Calculated properties

compound & symmetry & case & experimental value & functional & remark & computed energy gap [eV] \\
\hline
La$_{2}$UO$_{6}$ & Cc & - & - & r²SCAN & - & 2.0 \\
Si$_{15}$O$_{8}$N$_{14}$ & Cc & - & - & HSE & - & 5.8 \\
Pb$_{3}$Hf$_{2}$O$_{10}$ & Pca2$_{1}$ & - & - & HSE & - & 1.0 \\
CuZn2AlSe4 & I-42m & - & - & DD-r²SCANH with spin-orbit coupling & - & 2.5 \\
scheelite-type BaMoO4 & I41/a & - & optical gap 4.5 eV (scheelite, powder, ball-milled 5 h at 500 rpm, crystallite size 24 nm, UV-Vis absorption) & an optimally tuned hybrid with spin-orbit coupling & - & 6.6 \\
Sm$_{2}$ZnNiO$_{6}$ & P2$_{1}$/c & - & - & r²SCAN & 4f levels left out & 1.5 \\
T2-MgAl$_{2}$C$_{2}$ & - & - & - & GW (G₀W₀@r²SCAN) & - & 2.7 \\
AcNbO$_{4}$ & P2/c & - & - & r²SCAN+rVV10 & - & 3.9 \\
spinel CdAl$_{2}$O$_{4}$ & - & - & - & HSE & - & 4.5 \\
Zr$_{3}$Nb$_{2}$Ga$_{3}$ & P6$_{3}$/mcm & - & - & r²SCAN & - & 0.0 \\
Cs8Hf2Zr2Ti11GeO35Te & P1 & - & - & r²SCANh & - & 3.3 \\
Ba$_{3}$Ca$_{2}$CuV$_{3}$O$_{13}$ & P6$_{3}$/m & - & - & HSE & - & 4.0 \\
Cs$_{2}$GeSb$_{2}$ & Ibam & - & - & DD-r²SCANH with spin-orbit coupling & - & 1.4 \\
MgAlTe$_{2}$I & I$\bar{4}$2d & - & - & HSE & - & 2.6 \\
ordered Mg$_{0.25}$Cd$_{0.75}$Te & Amm2 & - & - & HSE & - & 1.9 \\
Mg$_{13}$TeS$_{12}$ & C2/m & - & - & an optimally tuned hybrid with spin-orbit coupling & - & 2.6 \\
TlAgZn$_{14}$S$_{16}$ & Cm & - & - & r²SCANh & - & 1.6 \\
Nd$_{6}$ScMg$_{22}$ & R3m & - & - & r²SCAN & 4f levels left out & 0.0 \\
PtTi$_{8}$Ge$_{16}$O$_{47}$ & P1 & - & - & HSE & - & 3.4 \\
CuAsSe & Pbcn & - & - & HSE & - & 0.6 \\
TlBa$_{2}$ReO$_{6}$ & I4/m & - & - & HSE & - & 1.7 \\
fergusonite LaNbO$_{4}$ & C2/c & - & optical gap 4.35 eV (from a fit that allows for excitons, at an unstated temperature, by diffuse reflectance, on a powder) & HSE & - & 5.4 \\
Mn5AlB4 & Pmmm & - & - & r²SCAN & - & 0.0 \\
AgAl$_{27}$Sn$_{14}$Te$_{14}$ & P1 & - & - & HSEsol & - & 0.8 \\
Ta$_{4}$Se$_{2}$S$_{5}$ & R3 & - & - & r²SCAN+rVV10 & - & 0.0 \\
Ge2SiO6 & P42/mnm & - & - & evGW0 & - & 6.0 \\
Cs$_{2}$RbAl$_{2}$AsSe$_{3}$ & Pnma & - & - & r²SCAN+rVV10 & - & 2.3 \\
Cu$_{15}$Zn$_{8}$InSi$_{8}$Te$_{16}$S$_{16}$ & P1 & - & - & r²SCANh & - & 1.3 \\
K2PdC2 & P-3m1 & - & optical gap 2.55 eV (at the absorption edge's inflection point, at an unstated temperature, by diffuse reflectance, on a powder) & evGW0 & - & 2.7 \\
CuZn$_{7}$Al$_{7}$GeP$_{8}$S$_{8}$ & R3m & - & - & r²SCANh & - & 1.6 \\
hexagonal La$_{2}$O$_{3}$ & - & - & band gap 6.0 eV (approximate) & HSE & - & 5.3 \\
aragonite (CaCO$_{3}$) & - & start: r²SCAN & - & GW (G₀W₀@r²SCAN) & - & 8.0 \\